Task: estimate the MS2 result for trigonal BaAlGeH (#156).
Answer: atomic volume 21.3 Å^3/atom
In experiments on it, the volume is 21.32 Å³/atom (300 K, diffraction).

Task: estimate the LDA result for AuCu3-type YIn3 (Pm-3m).
Answer: atomic volume 22.8 Å^3/atom
Experimentally, YIn3 (Pm-3m) has a volume of 24.33 Å³/atom (diffraction).

Task: estimate the optB88-vdW result for hexagonal LaZn5 (#191).
Answer: atomic volume 17.7 Å^3/atom
Experimentally, it has a volume of 18.36 Å³/atom (296 K, diffraction).

Q: What does PET-MAD-S 1.6 (machine-learned potential) give for HfSnC2 (P-4m2)?
A: The atomic volume is 16.0 Å^3/atom.

Task: estimate the PBEsol result for orthorhombic MoGeSi (#43).
Answer: atomic volume 14.0 Å^3/atom

Task: estimate the PBEsol result for trigonal InGaAlP3 (#156) (uniaxial strain ε = +1.6% along [0001]).
Answer: atomic volume 22.1 Å^3/atom

Task: estimate the PBE result for cubic Li2O (#225).
Answer: atomic volume 8.2 Å^3/atom
Experimentally, it has a volume of 8.26 Å³/atom (diffraction).

Task: estimate the SCAN result for trigonal GeSi3 (#156) (uniaxial strain ε = -1.5% along [0001]).
Answer: atomic volume 20.4 Å^3/atom

Q: What does LDA give for rhombohedral GaAlAs2 (#166)?
A: The atomic volume is 18.1 Å^3/atom.

Task: estimate the PET-OMAD-S+D3(BJ) (machine-learned potential) result for cubic BaF2 (#225).
Answer: atomic volume 19.1 Å^3/atom
In experiments on it, the volume is 19.86 Å³/atom (diffraction).

Task: estimate the PBEsol result for cubic Au4BiPb (#216).
Answer: atomic volume 20.9 Å^3/atom

Q: What does LDA give for rock-salt RbI (#225) (2 GPa)?
A: The atomic volume is 40.3 Å^3/atom.
Experiment gives RbI (Fm-3m) at ambient pressure a volume of 49.47 Å³/atom (diffraction).

Q: What does PET-OMAD-S (machine-learned potential) give for Mg2PI (R-3m)?
A: The atomic volume is 23.1 Å^3/atom.

Q: What does PBEsol give for B2 MgAu (#221)?
A: The atomic volume is 17.3 Å^3/atom.
As measured, MgAu (Pm-3m) has a volume of 17.48 Å³/atom (diffraction).

Q: What does GFN1-xTB (tight binding) give for 3R-WSe2 (R3m) (remark: doubtful: it relaxed to a cell whose proportions differ from the given one's by over 8%)?
A: The atomic volume is 18.7 Å^3/atom.
Experiment gives WSe2 (P63/mmc) a volume of 20.26 Å³/atom (diffraction).

Task: estimate the PET-OMAD-S (machine-learned potential) result for rhombohedral Ba2SrAl3Si3H3 (#146).
Answer: atomic volume 19.7 Å^3/atom

Q: What does r2SCAN give for tetragonal AlBAs2 (#115) (biaxial ε∥ = +2%, (001) plane)?
A: The atomic volume is 18.6 Å^3/atom.

Task: estimate the PBE result for trigonal ZrNbCN (#156).
Answer: atomic volume 11.7 Å^3/atom

Q: What does PBEsol give for tetragonal ZrTi2C3 (#139)?
A: The atomic volume is 10.9 Å^3/atom.

Task: estimate the PBEsol result for Al (Fm-3m).
Answer: atomic volume 16.2 Å^3/atom
Measurements on it find a volume of 16.41 Å³/atom (diffraction).

Task: estimate the PBE result for hexagonal LiMg (#187).
Answer: atomic volume 21.3 Å^3/atom

Q: What does PET-OMAD-S (machine-learned potential) give for cubic Au (#225) (1.5 GPa)?
A: The atomic volume is 16.8 Å^3/atom.
As measured, Au (Fm-3m) at ambient pressure has a volume of 16.88 Å³/atom (293 K, diffraction).

Q: What does r2SCAN give for cubic InTe (#225) (4 GPa)?
A: The atomic volume is 28.1 Å^3/atom.
In the lab, InTe (Fm-3m) at ambient pressure shows a volume of 29.22 Å³/atom (diffraction).

Task: estimate the PBEsol result for hexagonal MgZnTe2 (#186).
Answer: atomic volume 30.6 Å^3/atom